Calculated properties

[PBEsol] Co3Ni4 (I4/mmm), +2.4% uniaxial strain along [001]: magnetic moment per atom = 1.0 μB per atom
[BEEF-vdW] Mg2WMo (P4mm): D(E) averaged from about 0.2 eV below to about 0.2 eV above EF = 0.757 states/eV per atom, average band velocity magnitude at EF = 3.292 10⁵ m/s
[rVV10] Cr₂OSBr₂ (Pmmn), under 1.5 GPa: magnetic moment per atom = 1.0 μB per atom
[r2SCAN] BaCuZn₃ (Pm3̄m): ν_VRH = 0.274, longitudinal sound velocity vl (polycrystalline) = 3.811 km/s, polycrystalline shear wave velocity = 2.126 km/s, Debye characteristic temperature from elastic data = 252.2 K
[AM05] Cr₃Ni (Pm3̄n): D(E) averaged from about 0.2 eV below to about 0.2 eV above EF = 1.430 states/eV per atom
[OFR2] Cu₄Ge₂Se₃S₃ (Pm): D(E) averaged from about 0.4 eV below to about 0.4 eV above EF = 0.627 states/eV per atom
[r²SCAN+D3(BJ)] Ta₃ReS₆Se₂ (Imm2), +1.5% (010) biaxial strain: D(E) averaged from about 0.4 eV below to about 0.4 eV above EF = 0.357 states/eV per atom, strain energy = 6.948 meV per atom, average in-plane stress (tensile positive) = 3.734 GPa
[HSE06] CrRhF₆ (P3̄1c), cell parameters taken from CuRhF₆: calculated VBM–CBM gap = 3.8 eV
[WC] Ag₃LaAs₂ (P3̄m1): calculated VBM–CBM gap = 0.0 eV
[HSE06] KScIn₂Br₆ (R3), R3 ordering, 70% unlike pairs: ΔEf = -1.5 eV/atom
[r2SCAN] Ti₆ZnSn (P4/mmm), ε_[001] = -1%, uniaxial: D(E) averaged from about 0.4 eV below to about 0.4 eV above EF = 1.221 states/eV per atom, strain energy = 0.613 meV per atom, uniaxial tensile stress (negative in compression) = -0.860 GPa
[MACE-MPA-0 (machine-learned potential)] Co₄Pt₅In (P4/mmm): volume = 14 Å³ per atom
[HSE06] Si₂SO₃ (Cc), P1 ordering, 54% unlike pairs: ΔEf = -2.4 eV/atom
[PBEsol] EuAg₂Si₂ (I4/mmm): volume = 19 Å³ per atom; vs experiment: volume = 19.48 Å³/atom (diffraction)
[BEEF-vdW] Mo5Ge (Cmmm): calculated VBM–CBM gap = 0.0 eV
[r2SCAN] GeBi₂Se₂Te₂ (R3̄m), under 4 GPa: volumetric strain = -7.998 %
[SevenNet-0 (machine-learned potential)] InAlPSb (P3m1): wavenumber of the lowest-lying optical phonon at the Brillouin zone centre (negative if imaginary) = 60.84 cm^-1
[r2SCAN] Au₈Zn₂Mg (C2/m) (remark: without LO-TO splitting): maximum zone-center phonon frequency (no LO-TO splitting) = 246 cm^-1
[PBEsol] oxide argyrodite Li₆PO₅Br: ΔEf = -2.2 eV/atom
[HSE06] Fe₃As₂O₈ (P1̄), (001)-plane biaxial strain: +2%, cell clamped out of plane (remark: doubtful: two programs disagree under PBEsol): strain energy = 6.381 meV per atom
[PBEsol] Na2BaSrB2O6 (C2/m), C2/m order with 40% unlike pairs: ΔEf = -2.6 eV/atom
[SG4] Ca₃Ni₈In (R3m), under 15 GPa: volume = 13 Å³ per atom
[AM05] BaRh₃Ge₂ (P6/mmm): ΔEf = -0.7 eV/atom
[PBEsol] CdZnSSe (P6₃mc): bulk modulus K = 63 GPa
[MS2] NbW (Cmmm): volume = 17 Å³ per atom
[LDA] CoNi₅Cu₄ (P4/mmm): D(E) averaged from about 0.2 eV below to about 0.2 eV above EF = 1.092 states/eV per atom, highest spin magnetic moment among all atomic sites = 1.624 μB
[PBEsol] CoPdNi (Imm2), +1.6% (001) biaxial strain: D(E) averaged from about 0.2 eV below to about 0.2 eV above EF = 0.962 states/eV per atom, average band velocity magnitude at EF = 3.117 10⁵ m/s, degree of spin polarisation around EF = -69.80 %, highest spin magnetic moment among all atomic sites = 1.873 μB, E_MAE (easy axis > 0) = 0.020 meV per atom, K_MCA (> 0 for an easy axis) = 0.260 MJ/m³
[HLE16] ZrTi2Pt3Si3 (P3m1): hole effective mass (harmonic mean over directions) = 0.733 m₀
[PET-OMAD-S (machine-learned potential)] Ge3Sn3Se5Te (C2/m): volume = 25 Å³ per atom
[r2SCAN] gamma-MoC (P6̄m2), +1.5% (0001) biaxial strain: out-of-plane strain ε⊥ for the (0001) orientation = -0.567 %
[vdW-DF2] CoRu6 (R-3m): magnetic moment per atom = 0.1 μB per atom
[PBEsol] Al6BAs7 (R3m): hole effective mass (harmonic mean over directions) = 0.177 m₀